Computed values

orthorhombic ordered Ta0.5Nb0.5B2 (No. 71) by DFT (PBEsol) → near-Fermi-level density of states (DOS, window half-width ≈ 0.4 eV) 0.310 states/eV per atom, energy relative to the ordered P6/mmm structure -1.063 meV per atom
Ta2Ir5RuGe4 (I4/mmm) by TM → near-Fermi-level density of states (DOS, window half-width ≈ 0.4 eV) 0.434 states/eV per atom
orthorhombic Cs2Rb2TeSe (No. 39) by MACE-MPA-0+D3(BJ) (machine-learned potential) → shear sound speed (polycrystalline) 1.350 km/s, Debye temperature derived from elastic moduli 123.0 K
orthorhombic PdSi2 (No. 58) by DFT-LDA → mean atomic volume 15.3 Å³/atom
monoclinic ZrCrSe4 (No. 10) by vdW-DF-C09 → calculated E_gap 0.00 eV
HAlSeO5 (C2/c) by MACE-MPA-0 (machine-learned potential) → bulk elastic modulus 63 GPa
Cu2MnI4 (Fmm2) by DFT (PBEsol) → calculated E_gap 1.19 eV
TlSbTe2 (R3m) by DFT (PBEsol) → mean atomic volume 32.9 Å³/atom [measured: TlSbTe2 (R-3m): volume 32.93 Å³/atom (diffraction)]
tetragonal ordered Ba0.5Sr0.5Cl2 (No. 123) by PET-MAD-S 1.6 (machine-learned potential) → lowest zone-center optical phonon frequency (negative if imaginary) 72.97 cm^-1
orthorhombic Ni2Cu3 (No. 71) by hybrid DFT (HSE06) → magnetic moment 0.34 μ_B/atom
tetragonal SrCuSeF (No. 129), in the SrCuSF lattice by r2SCAN+D3(BJ) (remark: doubtful) → orientationally averaged effective hole mass (harmonic average) 0.714 m_0
tetragonal TiW6Al (No. 123) by PBEsol+DMFT → largest long-lived d-shell local moment in the paramagnetic state 0.086 μ_B, maximum equal-time d-shell moment 1.581 μ_B, quasiparticle mass enhancement factor m*/m_b 1.014